Calculated properties

Crystal & Space group & Case & Functional & Remark & Result & expt. \\
\hline
AlInO$_8$W$_2$ & P$\bar{3}$m1 & - & PET-OMat-S (machine-learned potential) & - & bulk elastic modulus 37 GPa & - \\
AuSeO3 & P21/m & - & PBEsol & - & computed bandgap 0.00 eV & - \\
O$_4$ScTa & C2/c & -2.4% (001) biaxial strain & PET-OMat-S+D3(BJ) (machine-learned potential) & without LO-TO splitting & highest-frequency Γ mode without LO–TO splitting 830 1/cm & - \\
AgMnCdAlO4 & I-4 & - & HSE06 & doubtful & computed bandgap 1.24 eV & - \\
BrHTeZr & R3m & - & r2SCAN+D3(BJ) & - & a 3.673 Å; lattice parameter c 21.65 Å; density 5.902 g cm⁻³; mean NN distance 2.491 Å & - \\
Ca2HfZrSb4 & P2/m & - & MACE-MPA-0 (machine-learned potential) & without LO-TO splitting & highest-frequency Γ mode without LO–TO splitting 194 1/cm & - \\
rock-salt MgO & - & +3.6% (110) biaxial strain & r²SCAN & - & computed minimum direct energy gap 4.942 eV & unstrained MgO (magnesia, Fm-3m): band gap 7.8 eV \\
AuCaInLa & F$\bar{4}$3m & - & HSE06 & without LO-TO splitting & highest-frequency Γ mode without LO–TO splitting 166 1/cm & - \\
CSi$_7$ & Pmm2 & uniaxial [010] strain of +2.4% & SCAN & - & volume 17.4 Å³ per atom & - \\
MoSi$_4$Ti$_2$Zr & Pm & - & AM05 & - & computed bandgap 0.00 eV & - \\
LaRh2Si2C & I4/mmm & - & MACE-MPA-0 (machine-learned potential) & - & bulk elastic modulus 151 GPa & - \\
FeGePtRh & F$\bar{4}$3m & - & PBEsol+SOC & - & mean density of states in a window of roughly ±0.2 eV centred on E$_F$ 1.295 states/eV per atom; maximum local spin moment 2.873 μ_B; maximum absolute m$_{orb}$ over all atomic sites 0.059 μ_B & - \\
InLiS$_2$ & P3m1 & - & LDA & - & computed bandgap 2.09 eV & InLiS2 (Pna21): band gap 3.56 eV (295 K, optical transmittance) \\
Ag$_2$CdSeSiTe$_3$ & Cm & - & r2SCAN0+SOC & - & volume 29.8 Å³ per atom & - \\
Ba$_2$GeS$_4$ & Ama2 & - & PBEsol & without LO-TO splitting & highest-frequency Γ mode without LO–TO splitting 376 1/cm & - \\
PbS$_6$Sn$_5$ & C2/m & - & PBEsol & - & volume 24.0 Å³ per atom & - \\
Y2CuPt & Fm-3m & - & N12-SX & - & computed bandgap 0.00 eV & - \\
Ca$_2$Cd$_3$O$_6$Sr & C2/m & - & r²SCAN & - & highest Γ-point phonon frequency of the simulation cell 474.3 1/cm; mixing energy relative to SrCa$_5$O$_6$ and SrCd$_5$O$_6$ in the C2/m structure -8.793 meV atom⁻¹ & - \\
CdPb$_4$Se$_5$ & R$\bar{3}$m & - & GFN1-xTB (tight binding) & - & polycrystalline shear modulus in the Voigt-Reuss-Hill approximation 25.09 GPa; E$_{VRH}$ 67.52 GPa; elastic modulus C$_{11}$ 108.8 GPa; elastic modulus C$_{12}$ 51.64 GPa; elastic modulus C$_{13}$ 60.75 GPa; elastic modulus C$_{33}$ 92.30 GPa & - \\
Br$_4$I$_2$Rb$_2$V & C2/m & - & PBEsol & - & volume 33.1 Å³ per atom & - \\
BaCu$_2$Rh & R3m & - & PET-MAD-S 1.6 (machine-learned potential) & without LO-TO splitting & highest-frequency Γ mode without LO–TO splitting 230 1/cm & - \\
Hg$_2$STe & P$\bar{4}$m2 & +2% (001) biaxial strain & HSE06 & - & volume 30.9 Å³ per atom & - \\
zinc-blende InP & F$\bar{4}$3m & uniaxial [110] strain of +1.6% & PET-MAD-S 1.6 (machine-learned potential) & - & volume 25.9 Å³ per atom & unstrained InP (F-43m): volume 25.27 Å³/atom (diffraction) \\
AuCuTa & P$\bar{6}$m2 & - & r²SCAN & - & ρ(300 K) 15.3 μΩ-cm & - \\